DFT results

Au2GeO2 (C2/c) by MACE-MPA-0 (machine-learned potential) => average volume per atom 16.4 Å³/atom
Pt3PdGeSi3 (Pm), ε_[010] = +2%, uniaxial by GGA-PBE => near-Fermi-level density of states (DOS, window half-width ≈ 0.2 eV) 0.246 states/eV per atom
MgAl (Fd-3m) by GGA-PBEsol => heat of formation 0.04 eV/atom
InGaNSb (Pmm2) by GGA-PBE => volumetric mass density 6.103 g cm⁻³, avg. NN distance r_NN 2.241 Å, lattice parameter a 3.300 Å, lattice parameter b 4.299 Å, lattice constant c 6.144 Å, ⟨d_NN⟩ (N site, 4-fold coordination) 2.143 Å
CuGaSSe (Aem2) by GGA-PBE => volumetric mass density 4.781 g cm⁻³, avg. NN distance r_NN 2.342 Å, lattice parameter a 7.816 Å, lattice parameter b 7.864 Å, lattice constant c 11.04 Å
HfTa5Ti4Si6 (Amm2) by SevenNet-l3i5 (machine-learned potential) => bulk elastic modulus 179 GPa
CuCdSb (F-43m) by LDA => average volume per atom 19.8 Å³/atom
tetragonal chromium monoboride, +6.75% shear, axes [110] and [001] by LDA => near-Fermi-level density of states (DOS, window half-width ≈ 0.2 eV) 0.558 states/eV per atom
tellurium (Te) (Pbam), P = 4 GPa by HSE => computed band gap 0.00 eV [experiment: Te (hexagonal, P3121) at ambient pressure: band gap = 0.33 eV]
CdSiN2 (P-6m2) by PBEsol+D3(BJ) => average volume per atom 13.7 Å³/atom
Hf5S6Se4 (P3m1) by GLLB-SC => computed direct band gap 1.664 eV
FeCo3 (Cmmm), +1.2% isotropic strain within the (001) plane by GGA-PBEsol => magnetic moment 1.86 μB/atom
Pb3SnTi2O9 (Cm), ε_[010] = -1%, uniaxial by LDA+U (remark: doubtful: the cell may not be fully relaxed) => effective mass of electrons 1.32 m_e
YAl4N5 (I4/m) by PET-OMAD-S+D3(BJ) (machine-learned potential) => average volume per atom 9.5 Å³/atom
SnReS3Se (P3m1), +1.5% isotropic strain within the (0001) plane by optB88-vdW => near-Fermi-level density of states (DOS, window half-width ≈ 0.4 eV) 0.398 states/eV per atom, strain-induced change in total energy 5.457 meV atom⁻¹, average in-plane stress (σ_xx + σ_yy)/2 (tensile > 0) 2.839 GPa
chalcopyrite CdGeAs2 (I-42d), -0.75% biaxial strain in the (001) plane by LDA => computed band gap 0.00 eV [experiment: unstrained CdGeAs2 (I-42d): band gap = 0.53 eV (0 K)]
Sc2GaAlO6 (P-6m2), -1.2% biaxial strain in the (0001) plane by SevenNet-l3i5 (machine-learned potential) => strain-induced change in total energy 3.014 meV atom⁻¹, average in-plane stress (σ_xx + σ_yy)/2 (tensile > 0) -3.778 GPa
GaAlO3 (R3m) by GW (G₀W₀@PBE) => computed direct band gap 5.048 eV [experiment: GaAlO3 (alloy, R-3c): band gap = 6.45 eV (film, XPS energy-loss onset)]
demicheleite-(Br) (bismuth sulfobromide), +3% (100) biaxial strain, out-of-plane dimension fixed by PBE+D3 => effective mass of electrons 0.40 m_e
WSiC2 (P3m1), +1.5% biaxial strain in the (0001) plane by GGA-PBEsol => near-Fermi-level density of states (DOS, window half-width ≈ 0.4 eV) 0.339 states/eV per atom, strain-induced change in total energy 6.959 meV atom⁻¹, average in-plane stress (σ_xx + σ_yy)/2 (tensile > 0) 6.228 GPa
NaO3Cl (P2_1/m) by HSE => computed direct band gap 6.889 eV
γ′-Fe4C, ↑↓↑↓ spin stacking of (111) planes by GGA-PBE => average volume per atom 10.7 Å³/atom
HZO (HfZrO4) (P-4m2), ε_[001] = +1%, uniaxial by PET-OMAD-S (machine-learned potential) => average volume per atom 11.1 Å³/atom
tantalum diselenide (TaSe2) (P6_3/mmc), +1.5% (0001) biaxial strain, out-of-plane dimension fixed by LDA => computed band gap 0.00 eV [experiment: unstrained TaSe2 (P63/mmc): band gap = 0 eV (a metal, no gap)]